[HSE12] NiSe2 in C2/m, +3.6% biaxial strain in the (001) plane: calculated E_g = 0.00 eV
[DFT-HSE06] RuAl₂ in Pnma: volume = 13.7 Å³/atom
[DFT-r2SCAN] ScRhGe in P6̄2m, uniaxial strain ε = -1.6% along [112̄0]: a-axis lattice constant = 6.655 Å, lattice constant c = 3.863 Å, mass density = 7.487 g/cm^3, mean nearest-neighbour distance = 2.605 Å, shortest Rh–neighbor distance in the first coordination shell = 2.512 Å, d_max from Rh to its first coordination shell = 3.117 Å [measured: unstrained ScRhGe (P-62m): a = 6.672, c = 3.794 Å]
[DFT (LDA)] Hf₂TiCrN₄ in Pmm2: electronic density of states near the Fermi level (within about 0.2 eV) = 0.394 states/eV per atom, spin polarization near the Fermi level = 0.75 %, maximum local spin moment = 1.762 Bohr magnetons
[DFT-r2SCAN] Au₃Cu₄Si in P4/mmm, at a pressure of 9 GPa: mass density = 13.56 g/cm^3, mean nearest-neighbour distance = 2.586 Å
[AM05] Ba₃ScBi₂O₉ in P3̄m1: electronic density of states near the Fermi level (within about 0.4 eV) = 0.107 states/eV per atom
[DFT-r2SCAN] FeIr₂Co in Pmmn: electronic density of states near the Fermi level (within about 0.2 eV) = 1.005 states/eV per atom, spin polarization near the Fermi level = 39.72 %, maximum local spin moment = 2.686 Bohr magnetons
[DFT-HSE06] La₂Au₃Al₄Ge in P4̄m2: electronic density of states near the Fermi level (within about 0.2 eV) = 0.312 states/eV per atom